Simulation summary

r²SCAN predicts that tetragonal Mg2ZnO3 (I4/mmm, No. 139) (remark: doubtful: it includes the strain energy of another functional's geometry) has an energy of formation of -2.55 eV per atom.

GGA-PBE gives monoclinic ordered TiSi0.5Ge0.5 (C2/m, No. 12) a lowest optical phonon at the zone centre (negative if imaginary) of 69.51 cm⁻¹.

LDA gives tetragonal ordered Mg0.5Zn0.5O (001) (I41/amd, No. 141) (8.6 Å film) (remark: doubtful: it includes the strain energy of another functional's geometry) a surface energy of 1.10 J/m².

RPBE gives zinc-blende InP (F-43m) a volume of 27.1 Å³ per atom. As measured, it has a volume of 25.27 Å³/atom (diffraction).

r²SCAN predicts that a neutral V_B center in cubic tantalum monoboride (Fm-3m, No. 225) (32-atom cell, Ta-rich) has a defect formation energy of 0.19 eV.

WC gives the (110) surface of Nb2RhGa (Pmmm) (11.6 Å film) a density of states within about 0.2 eV of the Fermi level of 0.725 states/eV per atom.

PW91 gives cubic TiMg (110) (Pm-3m, No. 221) (14.1 Å film) a density of states within about 0.2 eV of the Fermi level of 1.385 states/eV per atom.

AM05 gives ZnCd4S4Te (I-4m2) (remark: doubtful: the pseudopotential, basis or grid may have caused an error) a hole mass (harmonic mean over directions) of 0.510 m_e and an energy of mixing from Zn5S4Te and Cd5S4Te in the I-4m2 structure of 0.620 meV/atom.